## Al$_{2}$PdPt$_{8}$ (100) surface (space group C2/m), 13.3 Å thick film
DFT-HSE06 results
remark: doubtful: it includes the strain energy of another functional's geometry
surface energy: 2.04 J m⁻²

## Al$_{3}$Co$_{4}$Ni (11$\bar{2}$0) surface (space group R3m), 5.2 Å thick film
DFT-r2SCAN results
magnetic moment: 0.94 Bohr magnetons per atom

## B$_{2}$CaPt$_{6}$ (space group P6/mmm)
DFT-PBEsol results
V/N: 16.1 Å³/atom

## ordered Zn$_{1.5}$Cd$_{1.5}$BPO$_{7}$ (space group P1)
SevenNet-l3i5 (machine-learned potential) results
formation energy: -1.85 eV per atom

## CGe$_{2}$ (110) surface (space group I4$_{1}$/amd), 14.7 Å thick film
HISS results
N(E) within ~0.2 eV of E$_{F}$: 0.135 states/eV per atom

## CGe$_{14}$Sn (space group P3m1), neutral germanium vacancy (site 11 of 14), 48-atom host supercell, chemical potentials taken from the elemental phases
DFT-HSE06 results
remark: doubtful: it includes the strain energy of another functional's geometry
E$_{f}$: 3.00 eV

## Pt2Cu3 (space group P42/m), (110) surface, 8.2 Å film
DFT-HSE06 results
calculated E$_{g}$: 0.00 eV

## Ag$_{5}$AuCuPd (space group Fmm2)
DFT-r2SCAN results
remark: doubtful
N(E) within ~0.4 eV of E$_{F}$: 0.301 states/eV per atom

## AlY$_{2}$Zn (110) surface (space group Fm$\bar{3}$m), 7.5 Å thick film
DFT-r2SCAN results
calculated E$_{g}$: 0.00 eV

## NiNbGe2 (space group P4/nmm), neutral Ni interstitial, 32-atom cell
DFT-PBEsol results
spin polarisation of the electronic states near the Fermi level: -6.73 %
maximum atom-resolved spin moment: 0.226 μ_B

## Al$_{2}$BaPt (space group R3m), neutral barium vacancy, 32-atom host supercell, chemical potentials taken from the elemental phases
DFT-r2SCAN results
E$_{f}$: 1.88 eV

## GaHPRb (11$\bar{2}$0) surface (space group P3m1), 7.9 Å thick film
DFT-PBEsol results
calculated direct band gap: 1.612 eV

## AgCuTi$_{2}$Zr$_{2}$ (space group P4mm)
DFT-r2SCAN results
bulk modulus K: 115 GPa

## Cu$_{2}$GeSe$_{3}$ (100) surface (space group Cmc2$_{1}$), 11.7 Å thick film
PBEsol+D3(BJ) results
calculated E$_{g}$: 0.51 eV
expt.: bulk Cu2GeSe3 (Imm2): band gap 0.78 eV

## Hf2PdAu3 (space group P4mm), (110) surface, 9.9 Å film
DFT-r2SCAN results
N(E) within ~0.2 eV of E$_{F}$: 0.489 states/eV per atom

## Cu3Si (space group P63/mmc), (0001) surface, 6.1 Å film
DFT-PBEsol results
remark: doubtful
N(E) within ~0.2 eV of E$_{F}$: 0.346 states/eV per atom